DFT results

Task: estimate the DFT-PBEsol result for ZnAl$_5$ (P-1).
Answer: cell volume per atom 16 Å³/atom

Q: What does PET-OMat-S (machine-learned potential) give for InNiF6 (R-3) (-1.5% uniaxial strain along [0001])?
A: The cell volume per atom is 14 Å³/atom.

Task: estimate the DFT-PBEsol result for MgAgBi (P4/nmm).
Answer: cell volume per atom 23 Å³/atom

Task: estimate the DFT-PBEsol result for NaIrTe$_2$ (P6$_3$/mmc).
Answer: cell volume per atom 26 Å³/atom

Task: estimate the DFT-PBEsol result for Cd$_5$STe$_4$ (R3m).
Answer: cell volume per atom 32 Å³/atom

Task: estimate the DFT (LDA) result for half-Heusler TaRhSn.
Answer: cell volume per atom 19 Å³/atom

Task: estimate the BEEF-vdW result for PtPdAgGa (Cmm2).
Answer: cell volume per atom 16 Å³/atom

Task: estimate the r2SCAN+D3(BJ) result for Al$_4$Te$_4$BrClI$_2$ (P1).
Answer: cell volume per atom 35 Å³/atom

Task: estimate the DFT (LDA) result for fluorite TiO2 (Fm-3m).
Answer: cell volume per atom 9 Å³/atom
In the lab, TiO2 (P42/mnm) shows a volume of 10.38 Å³/atom (diffraction).

Task: estimate the DFT-HSE06 result for In4NSb2As (Cm).
Answer: cell volume per atom 27 Å³/atom

Task: estimate the SevenNet-0 (machine-learned potential) result for Sc$_2$YAlN$_4$ (P3m1).
Answer: cell volume per atom 14 Å³/atom

Q: What does DFT-r2SCAN give for Mg5CdZn4Sn2 (I4/mmm)?
A: The cell volume per atom is 20 Å³/atom.

Task: estimate the DFT (LDA) result for Ga$_2$Al$_2$BAs$_5$ (R3m).
Answer: cell volume per atom 21 Å³/atom

Q: What does AM05 give for tetragonal SiS2 (I-42d) (+2.25% uniaxial strain along [110])?
A: The cell volume per atom is 23 Å³/atom.
When unstrained SiS2 (I-42d) is measured, the volume is 21.34 Å³/atom (diffraction).

Task: estimate the r2SCAN+rVV10 result for In$_2$AlP$_3$ (P-3m1).
Answer: cell volume per atom 19 Å³/atom

Q: What does MS-B86bl give for Ti2AlN (P63/mmc)?
A: The cell volume per atom is 13 Å³/atom.

Q: What does PET-OMat-S+D3(BJ) (machine-learned potential) give for GeBiSe$_3$ (R-3)?
A: The cell volume per atom is 27 Å³/atom.

Q: What does TM give for HfZrPd$_4$ (F-43m)?
A: The cell volume per atom is 17 Å³/atom.

Q: What does DFT-r2SCAN give for Ga$_2$Al$_2$N$_3$P (P3m1)?
A: The cell volume per atom is 13 Å³/atom.

Q: What does PET-OMAD-S (machine-learned potential) give for orthorhombic LaScN2 (#65)?
A: The cell volume per atom is 15 Å³/atom.

Task: estimate the optB88-vdW result for hafnium monosilicide (Cmcm).
Answer: cell volume per atom 17 Å³/atom
In experiments on HfSi (Pnma), the volume is 16.97 Å³/atom (diffraction).

Task: estimate the DFT (LDA) result for NiPTe (P3m1).
Answer: cell volume per atom 17 Å³/atom

Q: What does PET-OMAD-S (machine-learned potential) give for Ga2AlPAs2 (I-4m2) (+0.8% biaxial strain in the (001) plane)?
A: The cell volume per atom is 22 Å³/atom.

Q: What does DFT-r2SCAN give for Cs$_2$Ac$_2$Se$_3$S (Pm)?
A: The cell volume per atom is 38 Å³/atom.